We ran DFT-LDA on Mg3ZnO2S2 [Pmm2] (remark: doubtful: the cell and its end members may not have kept one structure) and found that its mixing enthalpy with respect to Pmmn Mg2OS and Pmmn Zn2OS is -34.70 meV atom⁻¹.
We ran PET-OMat-S (machine-learned potential) on AgInSeS [I212121] and found that its ΔEf is -0.44 eV atom⁻¹.
When zincblende MgS is calculated with GGA-PBEsol (remark: without LO-TO splitting), the highest optical phonon frequency at Γ is 334 1/cm. When MgS (Fm-3m) is measured, the highest zone-centre phonon is 240 cm⁻¹ (infrared spectroscopy).
We ran r²SCAN on ZnLaScCd [F-43m] and found that its cell volume per atom is 24.7 A^3/atom.
We ran SevenNet-0 (machine-learned potential) on TaNbV3 [Cm] (at p = 3 GPa) and found that its cell volume per atom is 15.3 A^3/atom.
When FrRb2TaO4 [I-42m] (biaxial ε∥ = +2%, (001) plane) is calculated with GGA-PBEsol (remark: without LO-TO splitting), the highest optical phonon frequency at Γ is 813 1/cm.
When Mg3CdO4 [P4/mmm] (cell parameters taken from Mg3ZnO4) is calculated with rMS-RPBEl, the theoretical VBM–CBM gap is 1.80 eV.
When MgCd4ZnSe6 [P3m1] is calculated with GGA-PBEsol, the lowest ω_opt(Γ) (< 0 if imaginary) is 22.28 1/cm.
We ran PET-OMAD-S (machine-learned potential) on Zn4S2SeTe [Cm] (cell parameters taken from Sn4S2SeTe) and found that its lowest ω_opt(Γ) (< 0 if imaginary) is 34.69 1/cm.
When Rb3NaH4Po4 [Imm2] is calculated with GGA-PBEsol, the cell volume per atom is 30.7 A^3/atom.
When BaPbTe2 [R-3m] is calculated with PET-OMAD-S (machine-learned potential), the compression modulus is 34 GPa.
We ran rev-vdW-DF2 on Hf3TiSn2 [Fmm2] and found that its average DOS within approximately ±0.2 eV of the Fermi level is 0.437 states/eV per atom.
When YNiCu [P-6m2] is calculated with GGA-PBEsol (remark: without LO-TO splitting), the highest optical phonon frequency at Γ is 247 1/cm.
We ran MACE-MPA-0 (machine-learned potential) on K2HfRuO6 [Fm-3m] and found that its Hill shear modulus is 82.90 GPa, its E_Hill is 210.2 GPa, its elastic stiffness c11 is 310.3 GPa, its elastic stiffness c12 is 70.99 GPa, its elastic stiffness c44 is 64.60 GPa and its Poisson's ratio νH in the Hill approximation is 0.268.
When Cd2Hg2SeTe3 [Pmm2] is calculated with r²SCAN, the cell volume per atom is 33.7 A^3/atom.
When cubic perovskite CsMgCl3 is calculated with GGA-PBEsol, the n_avg (long-wavelength limit, mean over directions) is 1.760 and the birefringence Δn (ne − no) is 0.000.
We ran r²SCAN on Ni4Au [C2/m] (cell parameters taken from Pt4Au) and found that its lowest ω_opt(Γ) (< 0 if imaginary) is -56.77 1/cm.
We ran GGA-PBEsol on MgIn3 [I4/mmm] and found that its theoretical VBM–CBM gap is 0.00 eV.
When InGa3Te3S [P3m1] (+2% biaxial strain in the (0001) plane, other dimensions held) is calculated with HSE06+D3, the theoretical minimum direct band gap is 1.021 eV, the E_strained − E_unstrained is 6.467 meV atom⁻¹ and the mean in-plane stress σ∥ (positive = tensile) is 1.760 GPa.
We ran MN15-L on SrZn2F6 [P-31m] and found that its theoretical VBM–CBM gap is 4.62 eV.
We ran r2SCAN+rVV10 on VS2 [R-3m] and found that its net magnetic moment μ is 0.32 Bohr magnetons per atom.
When LuScAsTe [R3m] is calculated with HSE, the cell volume per atom is 24.0 A^3/atom.
When Hf4AgGaN2 [P-6m2] is calculated with HISS+SOC, the theoretical VBM–CBM gap is 0.00 eV.
When Na4BaP2 [R-3m] is calculated with GGA-PBEsol, the lowest ω_opt(Γ) (< 0 if imaginary) is 66.94 1/cm.